Calculated properties

crystal; space group; case; theory; remark; result; experimental value
Co₇Fe₃; No. 38; +2% equibiaxial strain in (001), other strain components zero; EAM (force field); -; "ΔE vs. the undeformed cell 10.14 meV atom⁻¹; half-trace of the in-plane stress tensor (compression negative) 6.865 GPa"; -
LiCrC2O6; R32; -; PET-OMat-S (machine-learned potential); -; minimum optical phonon frequency ω_min at the Γ point (imaginary modes negative) 91.49 cm-1; -
wurtzite magnesium oxide; No. 186; -; DFT-PBEsol; -; "a-axis lattice constant 3.302 Å; c-axis length 5.022 Å; D_calc 2.822 g cm⁻³; average nearest-neighbour interatomic distance 1.976 Å; minimum distance from Mg to its nearest neighbors 1.976 Å; maximum first-shell Mg–neighbour separation r_max 1.994 Å"; MgO (Fm-3m): density = 3.58 g/cm³ (Irtran 5)
Li2TaNbO6; R3; -2.4% biaxial strain in the (0001) plane; PW91; -; theoretical direct band gap 3.620 eV; -
NiAs₂O₄; No. 135; -; DFT-PBE; -; net magnetic moment μ 0.29 Bohr magnetons per atom; -
Hg₄S₂SeTe; No. 1; P1 ordering, 58% unlike pairs; DFT-PBE; -; energy per atom referenced to the Cm-ordered phase with 46% unlike pairs -7.266 meV atom⁻¹; -
FeGaO₃; No. 148; -4.5% [1-100] uniaxial strain; PET-OMat-S (machine-learned potential); -; "ΔE vs. the undeformed cell 17.16 meV atom⁻¹; uniaxial tensile stress (negative in compression) -12.04 GPa"; -
LaFeO3; R-3c; -; DFT-PBEsol; doubtful; "spin polarization near the Fermi level -64.00 %; largest local spin magnetic moment μ_spin 2.592 μB"; LaFeO3 (Pnma): ordered moment = 3.77 μB (powder, for Fe, time-of-flight neutron diffraction)
ilmenite-type zinc metatitanate; No. 148; -; DFT (r2SCAN); -; mh* (harmonic average over directions) 1.454 m0; -
MgCr2O4; I41/amd; -; DFT (r2SCAN); -; "mh* (harmonic average over directions) 2.218 m0; largest local spin magnetic moment μ_spin 2.834 μB"; ordered moment = 1.94 μB (for Cr, neutron diffraction)
ordered Ge₀.₅Sn₀.₅O₂; No. 65; -3% [010] uniaxial strain; DFT-PBEsol; -; "a-axis lattice constant 6.424 Å; unit cell dimension b 6.365 Å; c-axis length 3.092 Å; D_calc 6.706 g cm⁻³; average nearest-neighbour interatomic distance 1.917 Å; minimum distance from Sn to its nearest neighbors 2.017 Å"; -
ZrAl₂SrO₆; No. 123; -; WC; -; theoretical direct band gap 2.326 eV; -
Al₂GaP₃; No. 21; -; PBE0@PBE; -; theoretical bandgap energy 2.91 eV; -
Sr₂SiN₂Cl₂; No. 12; -; r2SCAN+rVV10; -; average electron effective mass 0.46 m0; -
Ba3SiO; Pm-3m; -; DFT (r2SCAN); -; volume per atom 31.5 Å3/atom; -
MnBaSb₂; No. 139; +2.4% equibiaxial strain in (100), other strain components zero; DFT (LDA); -; largest local spin magnetic moment μ_spin 3.905 μB; MnBaSb2 (I4/mmm): ordered moment = 3.95 μB (for Mn, at 4 K, by neutron diffraction, on a single crystal)
Zn₅MgO₆; No. 8; -0.75% biaxial strain parallel to (001); DFT-PBE; -; "mh* (harmonic average over directions) 0.590 m0; ΔE vs. the undeformed cell 0.792 meV atom⁻¹; half-trace of the in-plane stress tensor (compression negative) -1.261 GPa"; -
B20 cobalt monosilicide; -; +1.6% biaxial strain parallel to (111); DFT-PBEsol; -; minimum optical phonon frequency ω_min at the Γ point (imaginary modes negative) 189.2 cm-1; -
Ga₄TeSeS₂; No. 156; -; PBE+D3(BJ); -; minimum optical phonon frequency ω_min at the Γ point (imaginary modes negative) 23.45 cm-1; -
Nb₂MgLi₂O₇; No. 139; -; DFT-PBEsol; doubtful; mh* (harmonic average over directions) 1.998 m0; -
BiFeI; No. 31; -0.75% [001] uniaxial strain; PET-OMat-S (machine-learned potential); -; "ΔE vs. the undeformed cell 0.514 meV atom⁻¹; uniaxial tensile stress (negative in compression) -0.871 GPa"; -
olivine-type CoMgSiO₄; -; -; PBE+U; -; largest local spin magnetic moment μ_spin 2.750 μB; -
NiMoWAl; No. 216; -; MACE-MPA-0 (machine-learned potential); -; "GH 39.34 GPa; VRH Young's modulus 110.8 GPa; elastic modulus C11 229.4 GPa; elastic modulus C12 185.2 GPa; elastic modulus C44 57.88 GPa; νH 0.408"; -
AlCuRbN₂; No. 115; -; DFT-PBE; -; "density of states N(E) averaged over approximately EF ± 0.2 eV 0.497 states/eV per atom; spin polarization near the Fermi level 27.97 %; largest local spin magnetic moment μ_spin 0.287 μB"; -
MgZn7O8; Pm; -1.5% uniaxial strain along [001]; DFT-PBE; -; "a-axis lattice constant 5.298 Å; unit cell dimension b 3.307 Å; c-axis length 11.19 Å; D_calc 5.168 g cm⁻³; average nearest-neighbour interatomic distance 1.992 Å; minimum distance from O to its nearest neighbors 1.979 Å"; -
calcium nitride fluoride; No. 164; -; PET-MAD-S 1.6+D3(BJ) (machine-learned potential); -; volume per atom 15.3 Å3/atom; -
Al₂GaSb₃; No. 156; -; PBEsol0; -; theoretical bandgap energy 1.53 eV; -
PbCuSrO₄; No. 107; -; DFT-PBEsol; -; "a-axis lattice constant 3.823 Å; c-axis length 12.16 Å; D_calc 7.893 g cm⁻³; average nearest-neighbour interatomic distance 2.064 Å"; -
B1 scandium monoselenide; -; -; LDA+SOC; -; "density of states N(E) averaged over approximately EF ± 0.2 eV 0.568 states/eV per atom; average Fermi velocity 6.811 10⁵ m/s"; -
In3As2Sb; Cm; -; PET-OMAD-S (machine-learned potential); -; "GH 22.73 GPa; VRH Young's modulus 58.94 GPa"; -
SnCdCa₂F₈; No. 99; -; PBE+D3(BJ); -; "D_calc 4.253 g cm⁻³; average nearest-neighbour interatomic distance 2.239 Å; a-axis lattice constant 4.344 Å; c-axis length 9.588 Å; mean distance between the cadmium site and the 5 closest atoms 2.177 Å"; -
ordered Ga₀.₅Al₀.₅P; No. 160; -; DFT-PBE; -; minimum optical phonon frequency ω_min at the Γ point (imaginary modes negative) 93.96 cm-1; -